First-principles data

[r2SCAN meta-GGA] CaCd2As2 (P-3m1) (remark: without LO-TO splitting): top optical phonon = 188 cm⁻¹
[rVV10] C (Fmmm), +1.5% shear strain between [010] and [001] (remark: without LO-TO splitting): top optical phonon = 1543 cm⁻¹ [measured: C (Fmmm): highest zone-centre phonon = 1584 cm⁻¹ (nanostructure, Raman)]
[DFT (PBEsol)] Al2PAs (R3m), -3% biaxial strain in the (0001) plane (remark: without LO-TO splitting): top optical phonon = 439 cm⁻¹
[r2SCAN meta-GGA] Ge2Si (Fm-3m) (remark: without LO-TO splitting): top optical phonon = 227 cm⁻¹
[GFN1-xTB (tight binding)] WMoSe4 (Pmmn), -3% uniaxial strain along [001] (remark: without LO-TO splitting): top optical phonon = 310 cm⁻¹
[PET-OMat-S (machine-learned potential)] Co4N (Pm-3m) (remark: without LO-TO splitting): top optical phonon = 626 cm⁻¹
[SevenNet-l3i5 (machine-learned potential)] HfNbO4 (P21/m) (remark: doubtful: it relaxed to a cell whose proportions differ from the given one's by over 8%; without LO-TO splitting): top optical phonon = 648 cm⁻¹
[DFT (PBE)] LiCa4GaAs4 (Cm), +2.4% uniaxial strain along [001], other dimensions held (remark: without LO-TO splitting): top optical phonon = 453 cm⁻¹
[MACE-MPA-0 (machine-learned potential)] CuAl3 (C2/m), +1.2% uniaxial strain along [100] (remark: without LO-TO splitting): top optical phonon = 304 cm⁻¹
[DFT (PBE)] rocksalt TaC (Fm-3m) (remark: without LO-TO splitting): top optical phonon = 549 cm⁻¹
[rigid-ion Morse (force field)] SrCaZr2O6 (P4mm) (remark: doubtful; without LO-TO splitting): top optical phonon = 920 cm⁻¹
[LAK] ZrGe (Fm-3m) (remark: without LO-TO splitting): top optical phonon = 242 cm⁻¹